{"formula": "MnFePtCo", "sg": "Imm2", "xc": "MS-PBEl", "remark": "doubtful: it includes the strain energy of another functional's geometry", "formation energy [eV per atom]": -0.2}
{"formula": "KMn2Cl7", "sg": "Cmmm", "xc": "LDA", "remark": "not the ground state; doubtful: it includes the strain energy of another functional's geometry", "formation energy [eV per atom]": -1.4}
{"formula": "CoSn2", "sg": "Fddd", "xc": "vdW-DF2", "remark": "doubtful: it includes the strain energy of another functional's geometry", "formation energy [eV per atom]": 0.4}
{"formula": "Ba2IrAu", "sg": "R3m", "xc": "HSE06", "remark": "doubtful: it includes the strain energy of another functional's geometry", "formation energy [eV per atom]": -0.3}
{"formula": "Sc5RhAu4", "sg": "P4/mmm", "xc": "r2SCAN", "formation energy [eV per atom]": -0.9}
{"formula": "Sn3VSe3Te5", "sg": "P3m1", "xc": "rev-vdW-DF2", "formation energy [eV per atom]": -0.1}
{"formula": "V6AlSn", "sg": "Pm-3", "xc": "MS-PBEl", "formation energy [eV per atom]": -0.1}
{"formula": "KRuO3", "sg": "Pm-3m", "xc": "r2SCAN", "formation energy [eV per atom]": -1.3}
{"formula": "Ta3W4", "sg": "R3m", "xc": "PBEsol", "formation energy [eV per atom]": -0.1}
{"formula": "IrGa", "sg": "R-3m", "xc": "HSE06", "remark": "doubtful: it includes the strain energy of another functional's geometry", "formation energy [eV per atom]": -0.4, "measured": "IrGa (Pm-3m): formation enthalpy = -86.6 kJ/mol, or -0.4488 eV/atom (298 K, direct synthesis calorimetry)"}
{"formula": "RbGeTe2", "sg": "I4/mcm", "xc": "r2SCAN", "formation energy [eV per atom]": -0.6}
{"formula": "Pt7Pd2", "sg": "P-62m", "xc": "PET-OMat-S (machine-learned potential)", "formation energy [eV per atom]": 0.1}